InGaSe2 (I4/mcm): calculated and measured properties

Lattice constant c: calculated: DFT (PBEsol) 6.282 Å; DFT (LDA) 6.21 Å | experiment: 6.317 Å (X-ray diffraction)
Lattice constant a: calculated: DFT (LDA) 7.782 Å; DFT (PBEsol) 7.906 Å | experiment: 8.051 Å (X-ray diffraction)